Q: What does AM05 give for Nb₂Co₃Cu [R3̄m] (remark: doubtful: it includes the strain energy of another functional's geometry)?
A: The formation energy is -0.09 eV/atom.

Q: What does r2SCAN give for aluminum orthoniobate [P2/c]?
A: The formation energy is -3.14 eV/atom.

Task: estimate the PBEsol result for SrZnO2 [R-3m] (-1% biaxial strain in the (10-10) plane).
Answer: volume 18.3 Å³/atom
Experimentally, unstrained SrZnO2 (Pnma) has a volume of 13.90 Å³/atom (diffraction).

Q: What does PBEsol give for ZnHgSeTe [P3m1]?
A: The calculated band gap is 0.00 eV.

Q: What does HSE06 give for K₂LiF₃ [C2/c] (remark: doubtful)?
A: The hole mass (harmonic mean over directions) is 2.547 m_e.

Task: estimate the HSE06 result for BaMg₂O₃ [Immm] (at 8 GPa).
Answer: calculated band gap 4.73 eV

Task: estimate the PBEsol result for In₆P₃AsSb₂ [P3m1] (ε_[11̄00] = -1%, uniaxial) (remark: without LO-TO splitting).
Answer: highest zone-center phonon frequency 313 cm-1

Q: What does PBEsol give for HfRu₂B₂ [I4/mmm] (at 12 GPa)?
A: The lowest optical phonon at the zone centre (negative if imaginary) is 136.3 cm⁻¹.

Q: What does PBEsol give for MnIr₂ [Cmmm] (ε_[010] = +3.6%, uniaxial)?
A: The volume is 13.5 Å³/atom.

Q: What does TM give for BaAl2ZrO6 [P-3m1]?
A: The volume is 12.8 Å³/atom.

Task: estimate the MS2 result for CsRbCdZnF6 [F-43m].
Answer: formation energy -2.40 eV/atom

Task: estimate the PBEsol result for ZrFeCo₄ [F4̄3m].
Answer: elastic constant C44 92.39 GPa, highest zone-centre vibration of the computed cell 367.0 cm⁻¹, largest spin moment on one atom 2.799 μB, energy of mixing from ZrCo5 and ZrFe5 in the F-43m structure -34.16 meV/atom, Poisson's ratio (Hill average) 0.316 and longitudinal speed of sound in a polycrystal 6.052 km/s

Task: estimate the WC result for CaAu₂Al [R3̄m].
Answer: formation energy -0.65 eV/atom

Task: estimate the r2SCAN result for La6LuScO2 [Fm-3m].
Answer: density 6.617 g/cm³, mean distance to the nearest neighbour 2.786 Å, lattice constant a 10.29 Å and mean distance from the La site to its 2 nearest neighbours 2.572 Å

Q: What does revTPSS give for Sr2CaMg3 [P4/mmm]?
A: The volume is 34.3 Å³/atom.

Task: estimate the PBEsol result for Ca₂Zn₃CdSe₂Te₄ [C2].
Answer: calculated smallest direct gap 0.990 eV

Q: What does TASK give for PtO2F2 [P-1]?
A: The hole mass (harmonic mean over directions) is 3.561 m_e.

Task: estimate the MGGAC result for BaZrN2 [P4/nmm] (at 8 GPa).
Answer: calculated smallest direct gap 1.574 eV
Experimentally, BaZrN2 (P4/nmm) at ambient pressure has a smallest direct gap of 1.99 eV (298 K, diffuse reflectance).

Task: estimate the PBEsol result for tellurium [P3₁21].
Answer: volume 32.1 Å³/atom
Measurements on it find a volume of 33.94 Å³/atom (diffraction).

Q: What does BEEF-vdW give for TiMo₅Si₄ [P4/mmm]?
A: The volume is 14.6 Å³/atom.

Task: estimate the PBEsol result for Rh₇Ga [Fm3̄m] (remark: doubtful).
Answer: density of states within about 0.2 eV of the Fermi level 1.090 states/eV per atom

Task: estimate the MS-B86bl result for ZnSc₂In [Pmmm].
Answer: calculated band gap 0.00 eV

Q: What does PET-OMat-S (machine-learned potential) give for MgCdHgS3 [P3m1]?
A: The shear modulus (Hill average) is 17.13 GPa, the Young's modulus (Hill average) is 46.37 GPa, the elastic constant C11 is 81.52 GPa, the elastic constant C12 is 41.21 GPa, the elastic constant C13 is 36.15 GPa and the elastic constant C33 is 84.58 GPa.

Q: What does MACE-MPA-0 (machine-learned potential) give for AlGaSSe₂ [Cc]?
A: The volume is 28.3 Å³/atom.